{"compound": "Pb3 Se1 Sn2 Te4", "space_group": "I4mm, No. 107", "system": "at 1.5 GPa", "method": "PBEsol", "remark": "without LO-TO splitting", "ω_max(Γ) [cm-1]": 125}
{"compound": "Al1 Pt1 V6", "space_group": "Pm-3, No. 200", "method": "PBEsol", "remark": "without LO-TO splitting", "ω_max(Γ) [cm-1]": 363}
{"compound": "delta′-NbN", "space_group": "P63/mmc, No. 194", "method": "LDA", "remark": "without LO-TO splitting", "ω_max(Γ) [cm-1]": 679}
{"compound": "Al2 Rh1 Ru1", "space_group": "P4/mmm, No. 123", "method": "LDA", "remark": "without LO-TO splitting", "ω_max(Γ) [cm-1]": 359}
{"compound": "Pt2 Se3 Te1", "space_group": "P3m1, No. 156", "method": "r2SCAN+D3(BJ)", "remark": "without LO-TO splitting", "ω_max(Γ) [cm-1]": 222}
{"compound": "Cl4 Rb2 Zn1", "space_group": "I4/mmm, No. 139", "method": "BEEF-vdW", "remark": "without LO-TO splitting", "ω_max(Γ) [cm-1]": 192}
{"compound": "rhombohedral BaBiO3", "space_group": "R-3, No. 148", "system": "-0.8% uniaxial strain along [0001]", "method": "PET-OMat-S (machine-learned potential)", "remark": "without LO-TO splitting", "ω_max(Γ) [cm-1]": 465, "observed": "unstrained BaBiO3 (breathing-distorted perovskite, C2/m): highest zone-centre phonon = 565 cm⁻¹ (Raman scattering)"}
{"compound": "Al3 As4 Ga1 Mg4 O4", "space_group": "P1, No. 1", "method": "PBEsol", "remark": "without LO-TO splitting", "ω_max(Γ) [cm-1]": 591}
{"compound": "Cl6 K1 Pb2 Tl1", "space_group": "R3, No. 146", "method": "r²SCAN", "remark": "without LO-TO splitting", "ω_max(Γ) [cm-1]": 236}
{"compound": "As2 Br1 C1 Cl1 Sr2", "space_group": "Cm, No. 8", "system": "-1.5% uniaxial strain along [010], other dimensions held", "method": "PBEsol", "remark": "without LO-TO splitting", "ω_max(Γ) [cm-1]": 1099}
{"compound": "Al1 F6 Rh1", "space_group": "R-3, No. 148", "system": "-3% uniaxial strain along [1-100]", "method": "PBEsol", "remark": "without LO-TO splitting", "ω_max(Γ) [cm-1]": 644}
{"compound": "Mn2 N1", "space_group": "P63/mmc, No. 194", "method": "r²SCAN", "remark": "without LO-TO splitting", "ω_max(Γ) [cm-1]": 580}
{"compound": "B1 Ca3 O3 Sb1", "space_group": "P63/mmc, No. 194", "method": "r2SCAN+D4", "remark": "without LO-TO splitting", "ω_max(Γ) [cm-1]": 1279}
{"compound": "Ge1 Mg2 O4", "space_group": "Imma, No. 74", "method": "rigid-ion Morse (force field)", "remark": "without LO-TO splitting", "ω_max(Γ) [cm-1]": 887, "observed": "Ge1 Mg2 O4 (Fd-3m): highest zone-centre phonon = 777 cm⁻¹ (powder, Raman)"}
{"compound": "Ga1 Pt2 Sb1 Zr2", "space_group": "I-42d, No. 122", "system": "at 1 GPa", "method": "HSE06", "remark": "without LO-TO splitting", "ω_max(Γ) [cm-1]": 243}
{"compound": "Ba1 Pb3 S6 Sr2", "space_group": "C2/m, No. 12", "method": "MACE-MPA-0+D3(BJ) (machine-learned potential)", "remark": "without LO-TO splitting", "ω_max(Γ) [cm-1]": 233}
{"compound": "Be1 Cd1 O2", "space_group": "I-42d, No. 122", "method": "r2SCAN+D3(BJ)-ATM", "remark": "without LO-TO splitting", "ω_max(Γ) [cm-1]": 710}
{"compound": "Fe1 S1", "space_group": "P4/nmm, No. 129", "system": "-2% uniaxial strain along [100]", "method": "LDA", "remark": "without LO-TO splitting", "ω_max(Γ) [cm-1]": 437}
{"compound": "Hf2 Pt1 Ta3", "space_group": "R-3m, No. 166", "method": "PET-OMat-S (machine-learned potential)", "remark": "without LO-TO splitting", "ω_max(Γ) [cm-1]": 244}
{"compound": "In2 Li1 Pt1", "space_group": "Fm-3m, No. 225", "method": "PET-OMAD-S (machine-learned potential)", "remark": "without LO-TO splitting", "ω_max(Γ) [cm-1]": 302}
{"compound": "O2 S1 Sb2", "space_group": "C2/c, No. 15", "method": "PBEsol", "remark": "without LO-TO splitting", "ω_max(Γ) [cm-1]": 529}
{"compound": "F6 Sc1 Zr1", "space_group": "Fm-3m, No. 225", "method": "PBEsol", "remark": "without LO-TO splitting", "ω_max(Γ) [cm-1]": 534}
{"compound": "Mo5 Nb1", "space_group": "P4/mmm, No. 123", "method": "PBEsol", "remark": "without LO-TO splitting", "ω_max(Γ) [cm-1]": 265}
{"compound": "Co1 O8 S2 Sr1", "space_group": "C2/m, No. 12", "system": "on the lattice of BaCoS2O8", "method": "HSE06", "remark": "without LO-TO splitting", "ω_max(Γ) [cm-1]": 1235}